B2 YMg
functional: PBEsol
calculated density: 3.545 g/cm^3
⟨dNN⟩: 3.254 angstrom
unit cell dimension a: 3.757 angstrom
avg. NN distance at the Mg site (8 neighbors): 3.254 angstrom
lab value: a = 3.797 Å (diffraction)